DFT results

CsCl-type IrAl, uniaxially strained by +3% along [110] by LDA → V/N 13 Å³/atom
C$_{14}$H$_{14}$I$_{6}$Sn (Cc), 3 GPa by SG4 → V/N 13 Å³/atom; vs observed: C14H14I6Sn (Cc) at ambient pressure: volume = 16.88 Å³/atom (300 K, diffraction)
selenium (R$\bar{3}$m), 8 GPa by SCAN+rVV10 → V/N 21 Å³/atom; vs observed: Se (P21/c) at ambient pressure: volume = 29.81 Å³/atom (299 K, diffraction)
ferric iodide (P$\bar{3}$1m) by r²SCAN+rVV10 → V/N 35 Å³/atom
Ti3Cu (Pm-3m), +1% biaxial strain in the (110) plane by SevenNet-0 (machine-learned potential) → V/N 16 Å³/atom; vs observed: unstrained Ti3Cu (P4/mmm): volume = 15.53 Å³/atom (diffraction)
C$_{10}$H$_{14}$N$_{4}$O$_{3}$ (P$\bar{1}$) by r²SCAN+D3(BJ) (remark: doubtful: the cell isn't fully relaxed) → V/N 9 Å³/atom; vs observed: volume = 9.83 Å³/atom (298 K, diffraction)
UCo$_{2}$Si$_{2}$ (Fmmm) by PBEsol → V/N 14 Å³/atom
C$_{6}$H$_{10}$Br$_{2}$HgN$_{2}$S$_{4}$ (P$\bar{1}$), 1.5 GPa by PET-MAD-S 1.6+D3(BJ) (machine-learned potential) → V/N 13 Å³/atom; vs observed: C6H10Br2HgN2S4 (P-1) at ambient pressure: volume = 14.02 Å³/atom (293 K, diffraction)
Au$_{4}$Cu$_{3}$ (Immm) by HSE06 → V/N 15 Å³/atom
rhombohedral dysprosium oxyfluoride by MACE-MPA-0 (machine-learned potential) → V/N 13 Å³/atom
MgZnO2 (I-42d), +0.75% biaxial strain in the (001) plane by rigid-ion Morse (force field) → V/N 12 Å³/atom
Fe$_{2}$NiB (I$\bar{4}$), uniaxially strained by -0.5% along [001] by r2SCAN → V/N 10 Å³/atom